Formula & Space group & Case & Method & Remark & Result & expt. \\
\hline
TlReO4 & I-42m & - & r2SCAN meta-GGA & - & density 6.16 g/cm³; cohesive energy 5.12 eV/atom & TlReO4 (phase not stated): density = 6.89 g/cm³ \\
CsWO3F & P1 & - & r2SCAN meta-GGA & - & density 6.40 g/cm³; cohesive energy 5.61 eV/atom & - \\
Ge4HBr3·2H2O & P1 & - & r2SCAN+rVV10 & - & mean electron effective mass 0.11 electron masses & - \\
CaNiSi2 & Cmcm & - & r2SCAN meta-GGA & - & volume 16.7 Å³ per atom & - \\
Sr2ScVO6 & C2/m & - & r2SCAN meta-GGA & - & electronic permittivity 5.70; lowest optical vibration at Γ 35 cm⁻¹; highest vibration at Γ, with the longitudinal shift 816 cm⁻¹; mean frequency of the polar vibrations 115 cm⁻¹ & - \\
CsCd4Sb3 & P4/mmm & - & HSE06 hybrid DFT & - & calculated band gap 0.00 eV & - \\
LuYCBr2 & P3m1 & temperature: 300, bands: hse06, carriers: electrons, doping: 19 & phonons at Γ and the response to a field (r2SCAN+rVV10) & - & static permittivity, as AMSET was given it 22.6; polar phonon's effective energy 43 meV & - \\
β-NaN3 & - & - & r2SCAN meta-GGA & - & density 1.90 g/cm³; energy above competing phases -25 meV/atom; cohesive energy 3.99 eV/atom & density = 1.846 g/cm³ (F5_1, trigonal) \\
AcTeI & P4/nmm & - & r2SCAN+rVV10 & - & formation energy -1.78 eV per atom & - \\
alpha-CsPbI3 & - & - & r2SCAN meta-GGA & - & electronic permittivity 5.39 & - \\
PbTaS2 & P63/mmc & - & r2SCAN meta-GGA & - & spin polarisation of the current, negative for the minority spin 0.0 % & - \\
AcF3 & P63/mmc & - & r2SCAN+rVV10 & - & highest vibration at Γ, without the longitudinal shift 436 cm⁻¹; strongest Raman line between 120 and 400 cm⁻¹ 362 cm⁻¹; scattering efficiency of the strongest Raman line between 120 and 400 cm⁻¹ 17.7 10⁻⁹ per cm and steradian; scattering efficiency of all the Raman lines between 120 and 400 cm⁻¹, longitudinal ones aside 41.4 10⁻⁹ per cm and steradian; share of the strongest Raman line between 120 and 400 cm⁻¹ in the spectrum's area 36 % & - \\
Cs2BaH4 & P42/ncm & - & r2SCAN meta-GGA & - & electronic permittivity by r2SCAN 2.93 & - \\
Ag2O & I41/amd & - & r2SCAN meta-GGA & - & formation energy -0.10 eV per atom & Ag2O (Pn-3m): formation enthalpy = -31.1 kJ/mol (298.15 K) \\
Ni4Zn3Ge & Im-3m & - & r2SCAN, from the optical spectrum & - & plasma energy of the free electrons 5.53 eV & - \\
Ba2Au3Ge5 & Ibam & - & r2SCAN meta-GGA & - & energy above competing phases 12 meV/atom; states at Fermi level 0.32 per eV per atom & - \\
LiTmO2 & I41/amd & - & r2SCAN meta-GGA & 4f moments left out & net magnetic moment 0.00 μB per atom & - \\
Zr2GeTe2 & R-3m & - & r2SCAN+rVV10 & - & density 6.51 g/cm³; energy above competing phases 24 meV/atom; cohesive energy 5.19 eV/atom; states at Fermi level 0.27 per eV per atom & - \\
ZnBe2N2 & R-3m & - & r2SCAN meta-GGA & - & volume 8.9 Å³ per atom & - \\
Ra2YBiO6 & Fm-3m & - & r2SCAN meta-GGA & - & bulk modulus 125 GPa & - \\
RbPb(CO3)F & P-6m2 & - & HSE06 hybrid DFT & - & calculated band gap 4.45 eV & band gap = 4.1 eV (powder, 295 K, diffuse reflectance absorption edge) \\
NaRa & Pm-3m & - & anisotropic Eliashberg theory in PBEsol & - & superconducting temperature by anisotropic Eliashberg theory 0.0 K & - \\
Sc2GeTe & P-6m2 & - & r2SCAN+rVV10 & - & net magnetic moment 0.00 μB per atom & - \\
Ba2Bi2O5 & Pbam & - & r2SCAN meta-GGA & - & volume 18.1 Å³ per atom & - \\